DFT results

In the lab, PbTeO3 (C2/c) shows a volume of 17.79 Å³/atom (diffraction). r²SCAN+rVV10 gives PbTeO3 (P41) a volume of 17 Å³ per atom.